Simulation summary

CuSn (P21/m, monoclinic) | BEEF-vdW | V/N: 19 Å^3/atom [experimental value: CuSn (P63/mmc): volume 19.33 Å³/atom (diffraction)]
L21 TaCo2Al, -1.5% biaxial strain parallel to (001) | r²SCAN | V/N: 13 Å^3/atom
Sn5GeAs6 (Cm, monoclinic) | PET-MAD-S 1.6+D3(BJ) (machine-learned potential) | V/N: 27 Å^3/atom
Rh2PdZn3 (P4/mmm, tetragonal), +0.5% biaxial strain parallel to (100) | PET-OMat-S (machine-learned potential) | V/N: 14 Å^3/atom